## SnGeSe4 (space group P2/m), -1.5% biaxial strain in the (100) plane
PBE+D3(BJ) results
lattice constant a: 6.035 Å
lattice constant b: 3.667 Å
lattice constant c: 6.370 Å
density: 5.976 g/cm³
mean distance to the nearest neighbour: 2.604 Å
shortest distance from Ge to its first shell of neighbours: 2.588 Å

## Pb1 Si1 Sn1 (space group P3m1, trigonal)
revPBE results
density of states within about 0.2 eV of the Fermi level: 0.264 states/eV per atom

## Ca1 H2 O2, 2D sheet, in-plane strain: +1.5%, biaxial
revPBE+D3(BJ) results
ionization energy: 4.87 eV

## Hg2 La1 (space group P6/mmm, hexagonal)
DFT (r2SCAN) results
volume: 26.6 Å³/atom
experimental value: volume 25.83 Å³/atom (diffraction)

## Co1 Li6 Sn2 (space group P-62m, hexagonal)
PET-OMat-S (machine-learned potential) results
volume: 17.9 Å³/atom

## RuNiGa2 (space group P4/mmm), +1.5% shear strain between [100] and [001]
DFT-LDA results
theoretical band gap: 0.00 eV

## Fe1 Ru1 (space group Pm-3m, cubic), +2% equibiaxial strain in (001), other strain components zero
DFT (PBE) results
density of states within about 0.4 eV of the Fermi level: 0.995 states/eV per atom
largest spin moment on one atom: 2.606 μB

## Hf2 N8 Si3 Zr1 (space group P1, triclinic)
MACE-MPA-0+D3(BJ) (machine-learned potential) results
volume: 11.4 Å³/atom

## rock-salt CrN
WC results
remark: not the ground state
net moment: 0.89 μB/atom

## Cd3 Mg1 O8 Zn4 (space group P3m1, trigonal)
DFT (PBE) results
remark: doubtful: the gap is so narrow that the bands may be crossed or inverted
theoretical band gap: 0.03 eV

## Cu7 Mo3 Ti3 (space group R3m, rhombohedral)
DFT (PBEsol) results
density of states within about 0.4 eV of the Fermi level: 1.031 states/eV per atom

## Ni (space group Fm-3m)
DFT-LDA results
density of states within about 0.2 eV of the Fermi level: 1.692 states/eV per atom
mean Fermi velocity: 2.802 10⁵ m/s
spin polarisation near the Fermi level: -78.49 %
largest spin moment on one atom: 0.626 μB
experimental value: ordered moment 0.6 μB (fcc, for Ni, 0 K, neutron diffraction)

## Br2 Hf1 P2 Zr1, 2D sheet, keeping the HfZrAs₂Br₂ lattice
DFT (PBE) results
mean distance to the nearest neighbour: 2.626 Å
height between the outermost atoms: 3.593 Å
mean distance from the P site to its 3 nearest neighbours: 2.567 Å

## C1 N4 Ti4 W1 (space group Imm2, orthorhombic)
DFT (PBE) results
energy of formation: -1.22 eV/atom

## Mo1 Re1 S4, 2D sheet, in-plane strain: -2.4%, biaxial
DFT (PBE) results
mean distance to the nearest neighbour: 2.391 Å
height between the outermost atoms: 3.364 Å
shortest distance from Mo to its first shell of neighbours: 2.407 Å
longest distance from Mo to its first shell of neighbours: 2.449 Å

## C1 S2 Ti2 (space group I4/mmm, tetragonal)
r2SCAN+rVV10 results
remark: without LO-TO splitting
top optical phonon: 569 cm-1

## C2 Hf1 Si1 (space group P6₃mc, hexagonal)
DFT (PBE) results
mean electron mass: 0.50 m_e

## Ba4 O10 Ti3 (space group Cmce, orthorhombic), ε_[010] = -2.4%, uniaxial
DFT (PBEsol) results
mean electron mass: 0.62 m_e

## beta-quartz SiO₂
PBE0@PBE results
theoretical band gap: 8.21 eV
experimental value: SiO2 (phase not stated): band gap 9.0 eV (300 K)

## Fe1 Ni1 Pt2 (space group P4/mmm, tetragonal), ε_biax = +2% in the (110) plane
DFT (PBEsol) results
spin polarisation near the Fermi level: -52.95 %
largest spin moment on one atom: 3.225 μB
energy relative to the unstrained cell: 13.37 meV/atom
mean in-plane stress, positive in tension: 8.617 GPa

## ZnSO4 (space group F-43m), at 1.5 GPa
DFT (PBE) results
volume: 19.8 Å³/atom
experimental value: ZnSO4 (Pnma) at ambient pressure: volume 11.55 Å³/atom (diffraction)

## Cd1 Mg1 S1 Se1 (space group P3m1, trigonal), ε_biax = -2.4% in the (10-10) plane
HSE06@PBE results
theoretical smallest direct gap: 2.206 eV

## Al1 Ga2 In3 N6 (space group P3m1, trigonal)
DFT (PBEsol) results
elastic Debye temperature: 474.3 K

## Bi1 O6 Sb1 Sr1 (space group P312, trigonal), at p = 10 GPa
DFT (PBEsol) results
lattice constant a: 5.375 Å
lattice constant c: 4.965 Å
density: 6.876 g/cm³
mean distance to the nearest neighbour: 2.047 Å
shortest distance from Bi to its first shell of neighbours: 2.088 Å
longest distance from Bi to its first shell of neighbours: 2.088 Å

## Au3 Rb1 Se2 (space group P-3m1, trigonal)
PBEsol+D3(BJ) results
energy of formation: -0.27 eV/atom

## Hf1 O8 Si2 Zr1 (space group I-4m2, tetragonal), at p = 15 GPa
DFT (PBEsol) results
volume: 10.2 Å³/atom

## Al1 C1 Cr1 Ti1 (space group P3m1, trigonal), ε_[0001] = -1.5%, uniaxial
DFT (PBEsol) results
theoretical band gap: 0.00 eV

## B1 Cl1 Cu4 N2 (space group P4/mmm, tetragonal)
DFT (PBEsol) results
density: 5.764 g/cm³
mean distance to the nearest neighbour: 1.864 Å
lattice constant a: 3.926 Å
lattice constant c: 6.140 Å
mean distance from the Cu site to its 2 nearest neighbours: 2.011 Å

## tetragonal WO₃ (space group P4/nmm, tetragonal), -4.5% equibiaxial strain in (110), other strain components zero
DFT (PBEsol) results
remark: without LO-TO splitting
top optical phonon: 1201 cm-1

## Ni1 Pd1 Pt2 Si4 (space group Pm, monoclinic)
DFT (r2SCAN) results
theoretical band gap: 0.00 eV

## Co1 Fe3 (space group P4/mmm, tetragonal)
DFT (PBE) results
volume: 11.5 Å³/atom

## Cd1 Hg1 S2 (space group P-6m2, hexagonal)
HSE06@PBE results
theoretical smallest direct gap: 0.989 eV